Simulation summary

Calculations on OsS2Br12 in C2/m (at 1.5 GPa) with rVV10 yield a volume of 28.8 Å³ per atom.

Calculations on In2BAl5N8 in Cm with r2SCAN meta-GGA yield a volume of 11.0 Å³ per atom.

Calculations on CsClF2 in P63/mmc with HSE06 hybrid DFT yield a volume of 30.8 Å³ per atom.

Calculations on UCs₂O₂Cl₄ in No. 12 (+0.75% isotropic strain within the (001) plane) with LDA+U yield a volume of 26.6 Å³ per atom. Experimentally, unstrained UCs2O2Cl4 (C2/m) has a volume of 29.24 Å³/atom (diffraction).

With rev-vdW-DF2, we obtain for CdSn₂O₃ in No. 31 a volume of 19.7 Å³ per atom.

Calculations on AgTeS2 in Pmn21 (at 1 GPa) with DFT (PBEsol) yield a volume of 22.4 Å³ per atom.

Calculations on Ag4InSn2Sb in I4/mmm with MACE-MPA-0 (machine-learned potential) yield a volume of 24.6 Å³ per atom.

Calculations on ordered HgS₀.₅Se₀.₅ in No. 160 (R3m ordering, 12% unlike pairs) with Stillinger-Weber (force field) yield a volume of 26.6 Å³ per atom.

With SevenNet-0 (machine-learned potential), we obtain for Cu₃FeHf₄ in No. 123 a volume of 16.5 Å³ per atom.

With r2SCAN meta-GGA, we obtain for CdMgSTe in I-4m2 a volume of 23.4 Å³ per atom.

Calculations on IrCoLa in No. 74 with r2SCAN meta-GGA yield a volume of 17.4 Å³ per atom.

With MS-B86bl, we obtain for ordered Ta₀.₅Nb₀.₅N in No. 164 (+0.75% isotropic strain within the (112̄0) plane) a volume of 10.9 Å³ per atom.

With rVV10, we obtain for CAsF₅N₂OTe₂ in No. 14 a volume of 16.1 Å³ per atom.

Calculations on MnSr₃N₃ in No. 176 (+1% isotropic strain within the (0001) plane) with DFT (PBEsol) yield a volume of 18.8 Å³ per atom.

Calculations on C₁₆H₈N₂ in No. 2 with r2SCAN+D4 yield a volume of 10.2 Å³ per atom. As measured, C16H8N2 (P-1) has a volume of 10.40 Å³/atom (293 K, diffraction).

With DFT-LDA, we obtain for PbPtTi in No. 216 a volume of 19.8 Å³ per atom.